DFT results

InTe (P63/mmc) / PBE+D3(BJ) / bulk modulus: 23 GPa; vs experiment: InTe (I4/mcm): bulk modulus = 28.7 GPa (high-pressure diffraction)
InCu7O4 (C2/m, no. 12) / MACE-MPA-0 (machine-learned potential) / bulk modulus: 66 GPa
SrCaTiSnO6 (P4mm) / rigid-ion Morse (force field) / bulk modulus: 163 GPa
hexagonal GeO2 / DFT (PBEsol) / bulk modulus: 38 GPa; vs experiment: bulk modulus = 30.5 GPa (quartz)
In2GaP3 (I-4m2, no. 119) / PET-OMat-S (machine-learned potential) / bulk modulus: 63 GPa
ordered CdSe0.5Te0.5 (R3m, no. 160) / PBE+D3(BJ) / bulk modulus: 45 GPa
NiAuSn8 (C222, no. 21) / DFT (PBEsol) / bulk modulus: 65 GPa
HfTa2MoC4 (R3m, no. 160) / MACE-MPA-0 (machine-learned potential) / bulk modulus: 344 GPa
wurtzite GaSb (P63mc) / DFT (PBE) / bulk modulus: 45 GPa; vs experiment: GaSb (F-43m): bulk modulus = 57 GPa
Li2ZnSnS4 (I-4, no. 82) / SevenNet-0 (machine-learned potential) / bulk modulus: 36 GPa
rock-salt BN / GFN1-xTB (tight binding) / bulk modulus: 374 GPa; vs experiment: BN (cubic, F-43m): bulk modulus = 400 GPa
K2AuF5 (Cmcm) / SevenNet-l3i5+D3(BJ) (machine-learned potential) / bulk modulus: 23 GPa